Calculated properties

| crystal | space group | case | theory | remark | result | lab value |
|---|---|---|---|---|---|---|
| ordered Hf$_{0.5}$Ti$_{0.5}$O$_{2}$ | Pmmm | biaxial ε$_{∥}$ = -2%, (001) plane | r2SCAN | - | longest Ti bond length in the first coordination shell 2.051 Å; out-of-plane strain ε$_{⊥}$ for the (001) orientation 0.767 % | - |
| FeRu | Pm-3m | - | MS2 | doubtful: it includes the strain energy of another functional's geometry | relative energy E$_{rel}$ (reference: P4/nmm structure) 0.14 meV/atom | - |
| scandium aluminate (ScAlO$_{3}$) | I4/mcm | - | PET-OMat-S (machine-learned potential) | - | average volume per atom 9.6 Å³ per atom | ScAlO3 (Pnma): volume = 9.30 Å³/atom (diffraction) |
| Ni2CuSn | Ama2 | +1.2% biaxial strain in the (001) plane | PBEsol | - | lattice parameter a 4.290 Å; lattice parameter b 9.326 Å; unit-cell edge length c 5.194 Å; crystallographic density D$_{x}$ 9.577 g cm⁻³; nearest-neighbor distance averaged over all atoms 2.521 Å; shortest Cu nearest-neighbour distance 2.491 Å | - |
| Al$_{2}$NiTa | I-4m2 | +3% [110] uniaxial strain | PBE | - | electronic DOS in a window of about ±0.2 eV centered on the Fermi energy 0.787 states/eV per atom; average Fermi velocity 3.087 10⁵ m/s; strain-induced change in total energy 9.070 meV/atom; uniaxial stress (tension positive) 6.233 GPa | - |
| HfO$_{6}$Pb$_{2}$Ti | I4mm | pressurized to 2.5 GPa | HSE03 | - | computed VBM–CBM gap 3.24 eV | - |
| O$_{6}$RuSr$_{2}$Zr | I4/m | - | PBE | - | electronic DOS in a window of about ±0.2 eV centered on the Fermi energy 0.267 states/eV per atom; spin polarization around the Fermi energy -99.07 %; largest local spin magnetic moment μ$_{spin}$ 1.473 Bohr magnetons | - |
| Bi4O3Te3 | C2 | - | r2SCAN+D3(BJ)-ATM | - | formation energy -0.57 eV/atom | - |